Computed values

| formula | symmetry | system | functional | remark | result | measured |
|---|---|---|---|---|---|---|
| trigonal HgGeTeO6 | P312 | - | r2SCAN+rVV10 | - | bulk modulus 138 GPa | - |
| monoclinic In4SbAs3 | P2_1/m | - | r2SCAN+rVV10 | - | mean atomic volume 29.4 Å3/atom | - |
| triclinic PbAu7TcSb7F48 | P1 | - | r2SCAN+rVV10 | with spin-orbit coupling | E_hull (compound itself excluded from the hull) 87 meV atom⁻¹ | - |
| cubic Ca3SiO | Pm-3m | (100) surface | r2SCAN+rVV10 | - | surface energy σ 1.17 J/m2 | - |
| CuAl3PN5 | P21 | - | r2SCAN | - | shear modulus 112 GPa; modulus of elasticity 284 GPa | - |
| hexagonal Pt-Sn compound Pt4Sn5 | P6_3/mmc | - | r2SCAN | - | bulk modulus 130 GPa | - |
| CsDy2Ru6Ge4As2 | I4/mmm | - | r2SCAN | - | ΔH_f -0.65 eV per atom | - |
| rhombohedral KHf2ZrC2O2 | R-3m | - | r2SCAN | - | computed band gap 0.00 eV | - |
| tetragonal Ag2MgGeO4 | I-4 | - | r2SCAN | - | shear modulus 12 GPa; modulus of elasticity 35 GPa | - |
| orthorhombic Mg5FeSiO8 | Immm | (001) surface | r2SCAN | - | surface energy σ 0.97 J/m2 | - |
| tetragonal Ni-Ir-Cu compound Ni6IrCu | P4/nmm | - | r2SCAN | - | ΔH_f 0.03 eV per atom | - |
| Hf5Ti2N8 | Immm | - | r2SCAN | - | mean atomic volume 11.6 Å3/atom | - |
| tetragonal scandium cobalt silicide (ScCoSi) | P4/nmm | - | r2SCAN | - | E_hull (compound itself excluded from the hull) 40 meV atom⁻¹; density of states at the Fermi energy 0.52 per eV per atom | - |
| hexagonal InNb6Te3Se5 | P-6 | (10-10) surface | r2SCAN | - | r²SCAN adsorption energy of H -1.11 eV; r²SCAN adsorption energy of N -1.99 eV; hydrogen adsorption energy minus nitrogen adsorption energy with the r2SCAN meta-GGA functional 0.89 eV | - |
| Li3Pd | Fm-3m | - | r2SCAN | - | mean atomic volume 14.5 Å3/atom | volume = 14.80 Å³/atom (diffraction) |
| cubic Mg-W-Os-Zn compound MgWOsZn | F-43m | (111) surface | r2SCAN | - | surface energy σ 1.99 J/m2 | - |
| orthorhombic Ba4Mg2Cd2SbAs3F4 | Cmm2 | - | r2SCAN | - | mean atomic volume 24.0 Å3/atom | - |
| cubic Sc5Se2S6 | P4_332 | (100) surface | r2SCAN+rVV10 | - | surface energy σ 0.57 J/m2 | - |
| Ta5WCrC5 | I4mm | - | r2SCAN | - | mean atomic volume 11.6 Å3/atom | - |
| AlHfTaO6 | Pbcn | - | r2SCAN | - | shear modulus 132 GPa; modulus of elasticity 337 GPa | - |
| cubic indium bismuth phosphide (In32BiP31) | P-43m | - | r2SCAN+rVV10 | - | mass per unit volume 4.87 g/cm³; E_hull (compound itself excluded from the hull) 8 meV atom⁻¹; cohesion energy 3.42 eV per atom | - |
| Ti8Ge15OsO48 | P1 | - | HSE06 | - | computed band gap 2.19 eV | - |
| tetragonal Zr-Pd-Zn compound Zr6Pd2Zn | I4/mmm | - | r2SCAN | - | mean atomic volume 20.1 Å3/atom | - |
| tetragonal hafnium copper silicide (HfCu2Si2) | I4/mmm | H interstitial defect | r2SCAN | - | binding energy of an extra hydrogen atom to the host lattice -1.60 eV; volume change on inserting one H atom 5.3 Å^3 | - |
| PbY2O2 | I4/mmm | (105) surface | r2SCAN | - | surface energy σ 1.00 J/m2 | - |
| Mg2IrB2 | P4/mbm | - | r2SCAN | - | mean atomic volume 11.8 Å3/atom | - |
| orthorhombic Co16Al14SiB | Amm2 | - | r2SCAN | - | net magnetization 0.00 Bohr magnetons per atom | - |
| cubic V-Mn-Co compound VMnCo2 | Fm-3m | - | r2SCAN | - | shear modulus 107 GPa; modulus of elasticity 270 GPa | - |
| RbCdBO3 | P213 | - | r2SCAN+rVV10 | - | shear modulus 11 GPa; modulus of elasticity 32 GPa | - |
| trigonal Sm-Ir-In compound Sm3IrIn5 | P321 | - | r2SCAN | - | mass per unit volume 8.92 g/cm³; E_hull (compound itself excluded from the hull) 76 meV atom⁻¹; density of states at the Fermi energy 0.40 per eV per atom | - |
| hexagonal Zr2Ti2C3As | P6_3/mmc | - | r2SCAN | - | ΔH_f -1.02 eV per atom | - |
| tetragonal lead(IV) sulfide | I4/mcm | - | r2SCAN+rVV10 | - | weighted surface energy of the Wulff shape 0.45 J/m2; percentage of total facet area from the dominant form in the equilibrium morphology 66 %; ECS flatness 1.21; elongation of the Wulff shape 1; equilibrium morphology sphericity 0.93; formation energy E_f of 5 nm NPs -0.336 eV per atom | - |